First-principles data

orthorhombic BaNi2P4 | AM05 | cell volume per atom 17.1 A^3/atom
tetragonal RbTl2NbSe4 (I-42m, No. 121) | AM05 | cell volume per atom 32.7 A^3/atom
MnP-type tungsten monophosphide, (010) in-plane biaxial strain of +2% | HSE06 | cell volume per atom 14.7 A^3/atom [experiment: unstrained WP (Pnma): volume = 14.39 Å³/atom (diffraction)]
trigonal BaSrAl2Ga2O8 (P-3, No. 147), (0001) in-plane biaxial strain of -0.5% | r²SCAN | cell volume per atom 14.0 A^3/atom
orthorhombic ordered GaAs0.6Sb0.4 (Imm2, No. 44) | PET-MAD-S 1.6 (machine-learned potential) | cell volume per atom 25.1 A^3/atom
chalcopyrite ZnGeP2 (I-42d) | LDA | cell volume per atom 19.2 A^3/atom [experiment: volume = 20.05 Å³/atom (diffraction)]
trigonal ordered Mg0.75Zn0.25O (P3m1, No. 156) | WC | cell volume per atom 12.1 A^3/atom
γ-Ge3N4 (Fd-3m) | PET-OMat-S (machine-learned potential) | cell volume per atom 10.2 A^3/atom
hexagonal Zr3RhGa5 (P-62m, No. 189) | rev-vdW-DF2 | cell volume per atom 17.3 A^3/atom
Y2NiZnSi2 (Pmm2) | r2SCAN+rVV10 | cell volume per atom 18.8 A^3/atom
LaLuO3 (P3m1), at 6 GPa | PET-OMat-S (machine-learned potential) | cell volume per atom 14.0 A^3/atom
K2ClBr (R-3m) | BEEF-vdW | cell volume per atom 36.0 A^3/atom
orthorhombic Li3Lu2ScPt3Pb3 (Imm2, No. 44) | r²SCAN | cell volume per atom 18.6 A^3/atom
orthorhombic NbFeNiIn (Imm2, No. 44) | GGA-PBEsol | cell volume per atom 14.3 A^3/atom
orthorhombic nickel monosilicide (Pmmn, No. 59) | SCAN+rVV10 | cell volume per atom 11.2 A^3/atom [experiment: NiSi (Pnma): volume = 12.10 Å³/atom (diffraction)]
trigonal NiBiTe (P3m1, No. 156) | BEEF-vdW | cell volume per atom 25.3 A^3/atom
monoclinic ordered Ga0.4Al0.6As (Cm, No. 8), at 1 GPa | mBEEF | cell volume per atom 22.6 A^3/atom
cubic VRuAuZn (F-43m, No. 216) | HSE06 | cell volume per atom 14.7 A^3/atom
orthorhombic Li2GeSe3 (Imm2, No. 44) | HSE12s+SOC | cell volume per atom 23.5 A^3/atom
rhombohedral Sc2SbTe (R3m, No. 160) | r²SCAN | cell volume per atom 25.8 A^3/atom
rhombohedral barium hexafluorostannate (R-3m, No. 166), -2% strain applied along the [11-20] axis | PBEsol+D3 | cell volume per atom 14.9 A^3/atom
Ti4ZrRh (P4/mmm) | PET-OMat-S (machine-learned potential) | cell volume per atom 17.4 A^3/atom
tetragonal PtPdSi4 (P4/mmm, No. 123) | GGA-PBEsol | cell volume per atom 15.9 A^3/atom
B1 scandium(III) nitride | LDA | cell volume per atom 10.9 A^3/atom [experiment: volume = 11.46 Å³/atom (diffraction)]